Calculated properties

Ge3C (space group P3m1, trigonal) | PET-OMAD-S (machine-learned potential) | elastic tensor component C44 20.24 GPa
Cd3Hg3SeTe5 (space group P3m1, trigonal) | Stillinger-Weber (force field) | elastic tensor component C44 16.32 GPa | polycrystalline Poisson's ratio ν (Hill average) 0.319 | longitudinal wave velocity of the polycrystalline aggregate 3.125 km/s | transverse elastic wave velocity in the polycrystal 1.611 km/s | Debye temperature derived from elastic moduli 167.8 K
NiCrCa2O6 (space group P4/mmm, tetragonal) | PET-OMat-S (machine-learned potential) | elastic tensor component C44 55.18 GPa
FeCoNi (space group P3m1) | MACE-MPA-0 (machine-learned potential) | elastic tensor component C44 60.49 GPa | polycrystalline Poisson's ratio ν (Hill average) 0.322 | longitudinal wave velocity of the polycrystalline aggregate 5.429 km/s | transverse elastic wave velocity in the polycrystal 2.781 km/s | Debye temperature derived from elastic moduli 413.1 K [expt.: FeCoNi (alloy, Fm-3m): Poisson's ratio 0.34 (isotropic average from single-crystal sound velocities)]
HfSrCO (space group P3m1, trigonal) | MACE-MPA-0 (machine-learned potential) | elastic tensor component C44 12.93 GPa | polycrystalline Poisson's ratio ν (Hill average) 0.398 | longitudinal wave velocity of the polycrystalline aggregate 4.477 km/s | transverse elastic wave velocity in the polycrystal 1.842 km/s | Debye temperature derived from elastic moduli 235.2 K
Sn2Te3Se (space group R-3m, rhombohedral) | SevenNet-l3i5 (machine-learned potential) | elastic tensor component C44 5.95 GPa | polycrystalline Poisson's ratio ν (Hill average) 0.333 | longitudinal wave velocity of the polycrystalline aggregate 2.290 km/s | transverse elastic wave velocity in the polycrystal 1.145 km/s | Debye temperature derived from elastic moduli 118.3 K
Ni4Co3Mn3 (space group P4mm, tetragonal) | MACE-MPA-0 (machine-learned potential) | elastic tensor component C44 127.7 GPa
MoZrN2 (space group P-3m1, trigonal) | PET-OMat-S (machine-learned potential) | elastic tensor component C44 184.7 GPa
GaCuO2 (space group P3m1, trigonal) | SevenNet-0 (machine-learned potential) | elastic tensor component C44 12.52 GPa
Al10CuMo (space group R-3, rhombohedral) | EAM (force field) | elastic tensor component C44 20.13 GPa | polycrystalline Poisson's ratio ν (Hill average) 0.348 | longitudinal wave velocity of the polycrystalline aggregate 5.585 km/s | transverse elastic wave velocity in the polycrystal 2.698 km/s | Debye temperature derived from elastic moduli 354.9 K
Ca2As (space group I4/mmm, tetragonal) | PET-MAD-S 1.6 (machine-learned potential) | elastic tensor component C44 31.70 GPa | polycrystalline Poisson's ratio ν (Hill average) 0.203 | longitudinal wave velocity of the polycrystalline aggregate 5.293 km/s | transverse elastic wave velocity in the polycrystal 3.231 km/s | Debye temperature derived from elastic moduli 353.9 K
YScN2 (space group P4/mmm, tetragonal) | DFT-PBE | elastic tensor component C44 138.4 GPa
Sn6S5Se (space group P-3m1) | DFT-PBEsol | elastic tensor component C44 52.09 GPa | polycrystalline Poisson's ratio ν (Hill average) 0.271 | longitudinal wave velocity of the polycrystalline aggregate 4.372 km/s | transverse elastic wave velocity in the polycrystal 2.451 km/s | Debye temperature derived from elastic moduli 281.4 K
CsCl-type AgZn | DFT-PBE | elastic tensor component C44 54.90 GPa | polycrystalline Poisson's ratio ν (Hill average) 0.386 [expt.: C44 54.8 GPa (ultrasonic pulse-echo data of Matsuo 1980)]
Ga6AsN5 (space group P31m, trigonal) | GFN1-xTB (tight binding) | elastic tensor component C44 37.81 GPa
LaLiSb2O7 (space group I-4m2, tetragonal) | PET-OMat-S (machine-learned potential) | elastic tensor component C44 34.24 GPa | polycrystalline Poisson's ratio ν (Hill average) 0.228 | longitudinal wave velocity of the polycrystalline aggregate 4.986 km/s | transverse elastic wave velocity in the polycrystal 2.959 km/s | Debye temperature derived from elastic moduli 403.3 K
wurtzite GaN | PET-OMat-S (machine-learned potential) | elastic tensor component C44 102.9 GPa | polycrystalline Poisson's ratio ν (Hill average) 0.221 | empirical-model Hv 17.73 GPa | longitudinal wave velocity of the polycrystalline aggregate 7.446 km/s | transverse elastic wave velocity in the polycrystal 4.456 km/s | Debye temperature derived from elastic moduli 645.6 K [expt.: C44 101 GPa (wurtzite), Poisson's ratio 0.255 (isotropic average of measured elastic constants), Knoop hardness 10.8 GPa (wurtzite, 300 K), longitudinal speed of sound 7.799 km/s (single crystal, average of measured single-crystal elastic constants), transverse speed of sound 4.444 km/s (single crystal, average of measured single-crystal elastic constants), Debye temperature 600 K (wurtzite)]
L12 TaCo3 (space group Pm-3m) | DFT-PBEsol | elastic tensor component C44 191.8 GPa
InBNSb (space group P-6m2) | PBE+D3(BJ) | elastic tensor component C44 6.33 GPa
Co8NbTi3 (space group P-4m2, tetragonal) | PET-OMat-S (machine-learned potential) | elastic tensor component C44 113.7 GPa
ZnHgSTe (space group R3m, rhombohedral) | Stillinger-Weber (force field) | elastic tensor component C44 21.65 GPa
S (space group P3221) | PET-MAD-S 1.6 (machine-learned potential) (remark: doubtful: it relaxed to a cell whose proportions differ from the given one's by over 8%) | elastic tensor component C44 3.97 GPa | polycrystalline Poisson's ratio ν (Hill average) 0.300 [expt.: S (amorphous, glassy): Poisson's ratio 0.379 (273 K)]
HfBaNCl (space group R3m, rhombohedral) | PET-MAD-S 1.6 (machine-learned potential) | elastic tensor component C44 31.77 GPa | polycrystalline Poisson's ratio ν (Hill average) 0.222 | longitudinal wave velocity of the polycrystalline aggregate 3.988 km/s | transverse elastic wave velocity in the polycrystal 2.385 km/s | Debye temperature derived from elastic moduli 289.8 K
Pd3Co5Fe2 (space group P3m1, trigonal) | EAM (force field) | elastic tensor component C44 51.54 GPa | polycrystalline Poisson's ratio ν (Hill average) 0.355 | longitudinal wave velocity of the polycrystalline aggregate 5.011 km/s | transverse elastic wave velocity in the polycrystal 2.374 km/s | Debye temperature derived from elastic moduli 342.6 K
BiAlCa4 (space group P4mm, tetragonal) | PET-MAD-S 1.6 (machine-learned potential) | elastic tensor component C44 20.85 GPa | polycrystalline Poisson's ratio ν (Hill average) 0.260 | longitudinal wave velocity of the polycrystalline aggregate 3.948 km/s | transverse elastic wave velocity in the polycrystal 2.247 km/s | Debye temperature derived from elastic moduli 231.5 K
CdMgLi2 (space group P6_3/mmc, hexagonal) | PET-MAD-S 1.6 (machine-learned potential) | elastic tensor component C44 1.87 GPa | polycrystalline Poisson's ratio ν (Hill average) 0.404
CsBiNb2O7 (space group P4/mmm) | MACE-MPA-0 (machine-learned potential) | elastic tensor component C44 18.79 GPa | polycrystalline Poisson's ratio ν (Hill average) 0.300 | longitudinal wave velocity of the polycrystalline aggregate 4.549 km/s | transverse elastic wave velocity in the polycrystal 2.431 km/s | Debye temperature derived from elastic moduli 318.7 K
WZrN2 (space group P63/mmc) | PET-OMat-S (machine-learned potential) | elastic tensor component C44 193.7 GPa
rhombohedral Sb2Se3 (space group R-3m) | revPBE+D3 | elastic tensor component C44 23.20 GPa
GaInAsSb (space group P3m1, trigonal), lattice fixed to that of InAlAsSb | DFT-PBE (remark: doubtful) | elastic tensor component C44 21.32 GPa | polycrystalline Poisson's ratio ν (Hill average) 0.272 | longitudinal wave velocity of the polycrystalline aggregate 3.872 km/s | transverse elastic wave velocity in the polycrystal 2.167 km/s | Debye temperature derived from elastic moduli 231.4 K
VB (space group Fm-3m, cubic) | DFT-PBE | elastic tensor component C44 100.9 GPa | polycrystalline Poisson's ratio ν (Hill average) 0.245 | longitudinal wave velocity of the polycrystalline aggregate 8.998 km/s | transverse elastic wave velocity in the polycrystal 5.226 km/s | Debye temperature derived from elastic moduli 806.7 K
BeFeCo2 (space group P4/mmm) | PET-OMat-S (machine-learned potential) | elastic tensor component C44 140.8 GPa | polycrystalline Poisson's ratio ν (Hill average) 0.259 | longitudinal wave velocity of the polycrystalline aggregate 6.310 km/s | transverse elastic wave velocity in the polycrystal 3.599 km/s | Debye temperature derived from elastic moduli 550.6 K